| compound | space group | measured | theory | remark | volume per atom [Å³ per atom] |
|---|---|---|---|---|---|
| V2Ir3Al | P4/mmm | - | TM | doubtful: the cell isn't fully relaxed | 14 |
| Lu3Zn2Ga | P4/mmm | - | HSEsol | - | 21 |
| CdGa4P4Se | R3m | - | r²SCAN+D3(BJ)-ATM | - | 21 |
| ScPt2Zn | I4/mmm | - | SCAN+rVV10 | - | 15 |
| Cs2SiH6 | Fm-3m | - | MACE-MPA-0 (machine-learned potential) | - | 18 |
| Mg4SSe2Te | R3m | - | PET-OMat-S (machine-learned potential) | - | 28 |
| La3NbO7 | Cmcm | volume = 15.01 Å³/atom (diffraction) | GGA-PBEsol | - | 15 |
| Nb2Pt | I4/mcm | - | PET-MAD-S 1.6 (machine-learned potential) | - | 18 |